Simulation summary

When γ-CuTi-type ZrAg is calculated with EAM (force field) (remark: doubtful: it relaxed to a cell whose proportions differ from the given one's by over 8%), the mean atomic volume is 20.4 Å^3/atom. As measured, it has a volume of 19.85 Å³/atom (diffraction). When alpha-GeTe ((0001)-plane biaxial strain: +1.6%, cell clamped out of plane) is calculated with DFT-PBEsol, the lowest Γ-point phonon frequency excluding acoustic modes (imaginary reported as negative) is 66.95 cm⁻¹. When PbGePBr (No. 31) (-1% biaxial strain parallel to (010)) is calculated with rev-vdW-DF2, the longest P bond length in the first coordination shell is 2.436 Å and the lattice strain perpendicular to the (010) planes is 0.759 %. We ran DFT (LDA) on In2GaSe2S2 (P3m1) (at 2 GPa) and found that its D(E) averaged from about 0.2 eV below to about 0.2 eV above E_F is 0.431 states/eV per atom. We ran DFT-PBE on Fe3Co2Pt (P4/mmm) and found that its net magnetization is 2.02 μ_B/atom. When TiNbCo4 (No. 51) (+0.8% biaxial strain parallel to (010)) is calculated with DFT-PBE, the net magnetization is 0.18 μ_B/atom. When La2FeAlO6 (No. 123) is calculated with DFT-PBEsol, the net magnetization is 0.23 μ_B/atom. We ran rev-vdW-DF2 on InB7N8 (Amm2) and found that its formation enthalpy is -0.82 eV atom⁻¹. When Mg2Zn2SeTe3 (Pm) (+1% biaxial strain in the (001) plane) is calculated with B3LYP, the calculated E_g^dir is 2.112 eV. When SnSi3C4 (No. 156) ((0001)-plane biaxial strain: +3%, cell clamped out of plane) is calculated with GW (G0W0 from PBE), the calculated E_g^dir is 3.476 eV. When CdZn3SSe3 (No. 160) (+2% [1-100] uniaxial strain) is calculated with Stillinger-Weber (force field), the mean atomic volume is 23.4 Å^3/atom. We ran DFT (LDA) on CuBiPCl (No. 156) (remark: doubtful: the cell is unstable against strain in DFT) and found that its G_Hill is 16.92 GPa, its modulus of elasticity (Hill average) is 46.13 GPa, its stiffness matrix element C11 is 97.45 GPa, its stiffness matrix element C12 is 45.86 GPa, its stiffness matrix element C13 is 37.29 GPa and its stiffness matrix element C33 is 75.83 GPa. When a sheet of PtPdS4 (+3% biaxial strain in its plane) is calculated with rev-vdW-DF2, the effective mass of electrons is 0.41 m₀. When BaSrZr2O6 (Amm2) (-1.2% uniaxial strain along [001]) is calculated with DFT-r2SCAN (remark: doubtful), the calculated E_g^dir is 4.006 eV. We ran GFN1-xTB (tight binding) on C2Si (No. 156) and found that its mean atomic volume is 9.3 Å^3/atom. We ran DFT (LDA) on alpha-quartz SiO2 (No. 154) (-0.8% biaxial strain parallel to (0001)) and found that its mean atomic volume is 11.9 Å^3/atom. In the lab, unstrained SiO2 (P3221) shows a volume of 12.57 Å³/atom (diffraction). When NaLaTi2O6 (No. 38) is calculated with HSEsol, the calculated VBM–CBM gap is 3.41 eV. When Hf2ZrWSi4 (No. 25) is calculated with DFT-PBEsol, the mean atomic volume is 16.7 Å^3/atom. When ScGaN2 (No. 123) (uniaxially strained by +1.6% along [110], zero transverse strain) is calculated with DFT-PBE, the calculated VBM–CBM gap is 0.00 eV. When IrCoAl2 (Fm-3m) is calculated with DFT-PBEsol, the D(E) averaged from about 0.2 eV below to about 0.2 eV above E_F is 0.387 states/eV per atom and the Fermi-surface average of v_F is 3.634 10⁵ m/s. We ran DFT-PBEsol on MgZnO2 (No. 156) (-3% [0001] uniaxial strain) and found that its lowest Γ-point phonon frequency excluding acoustic modes (imaginary reported as negative) is 136.1 cm⁻¹. We ran GLLB-SC on SrHfO3 (No. 221) (at a pressure of 20 GPa) and found that its effective mass of electrons is 0.52 m₀. We ran revTPSS on LaScInN3 (Imm2) and found that its calculated VBM–CBM gap is 0.25 eV. We ran PBE+D3(BJ) on Ti2VSnSe8 (No. 164) and found that its net magnetization is 0.09 μ_B/atom.